* 6H-SiC (P6_3mc, #186), +4.5% (0001) biaxial strain: GLLB-SC hole effective mass (harmonic mean over directions) 0.489 m_0 [measured: unstrained SiC (6H, P63mc): hole mass = 1 m_e (single overall value)]
* cubic Laves phase YAl2, at a pressure of 0.5 GPa: r²SCAN unit-cell edge length a 7.835 Å, ρ_calc 3.946 g/cc, mean NN distance 2.930 Å, shortest Y–X distance (X in the first shell) 3.248 Å, d_max from Y to its first coordination shell 3.393 Å, (V − V0)/V0 -0.573 % [measured: YAl2 (C15, Fd-3m) at ambient pressure: a = 7.853 Å; YAl2 (Fd-3m) at ambient pressure: density = 3.933 g/cm³ (X-ray density)]
* tetragonal SiSe2 (P4_2/mnm, #136): DFT-LDA (remark: doubtful: it includes the strain energy of another functional's geometry) ΔE relative to P6222 -28.89 meV/atom
* tetragonal Hf2SnSiO8 (I-4m2, #119), -1.5% (001) biaxial strain: LAK volume per atom 11.8 A^3/atom
* rhombohedral B4Ge (R-3m, #166): PET-OMat-S (machine-learned potential) B0 134 GPa
* monoclinic CdSnGe2O7 (C2, #5), -2% [100] uniaxial strain: r²SCAN average electron effective mass 0.27 m_0
* rhombohedral Hf3Zr2N5 (R-3m, #166), -2% (0001) biaxial strain: PET-MAD-S 1.6 (machine-learned potential) volume per atom 11.6 A^3/atom
* ceria (CeO2) (Fm-3m, #225): GGA-PBE calculated E_gap 2.07 eV [measured: band gap = 3.23 eV (fluorite, diffuse reflectance)]
* trigonal CaZn2Sb2 (P-3m1, #164), at a pressure of 0.5 GPa: r²SCAN volume per atom 25.3 A^3/atom [measured: CaZn2Sb2 (P-3m1) at ambient pressure: volume = 25.50 Å³/atom (diffraction)]
* orthorhombic Ni2Ge, -2.25% (001) biaxial strain: DFT-LDA density of electronic states g(E) within roughly 0.4 eV on either side of the Fermi level 0.502 states/eV per atom
* Mo2SeTe3, nanosheet, in-plane uniaxial ε = +1%, ⊥ shortest lattice translation: Stillinger-Weber (force field) strain energy Es 0.928 meV/atom, σ2D (uniaxial, tensile positive) 0.837 N/m
* β-quartz SiO2: GGA-PBE volume per atom 14.0 A^3/atom [measured: volume = 13.23 Å³/atom (diffraction)]